Calculated properties

crystal  symmetry  system  functional  remark  result  lab value
Sn3C2Ge  P3m1  (11-20) surface, 3.8 Å film  PBE  -  electron affinity 4.1 eV  -
SnGeSi  C2/m  (001) surface, 10.6 Å film, hydrogen-capped  HSE06  -  IP 5.0 eV  -
YOH  P4/nmm  -  MACE-MPA-0 (machine-learned potential)  -  cell volume per atom 13 Å3/atom  -
Nb1 W2(001) surface  I4/mmm  4.8 Å film  PBE  -  surface energy 4.2 J m⁻²  -
WO3  R-3c  -  PBE  -  cell volume per atom 14 Å3/atom  WO3 (P21/c): volume 13.22 Å³/atom (diffraction)
manganese phosphide  -  (100) thin film, about 8 Å thick  HSE06  -  largest on-site spin moment 3.587 Bohr magnetons  -
Mo3 S1 Se3 Te2  -  V_Se^× center (site 2 of 3) in a sheet, 27-atom cell, from the pure elements  PBE  doubtful: it includes the strain energy of another functional's geometry  E_form 2.5 eV  -
As1 Ga5 Sb4(100) surface  Imm2  8.7 Å film  SevenNet-0 (machine-learned potential)  -  surface energy 0.4 J m⁻²  -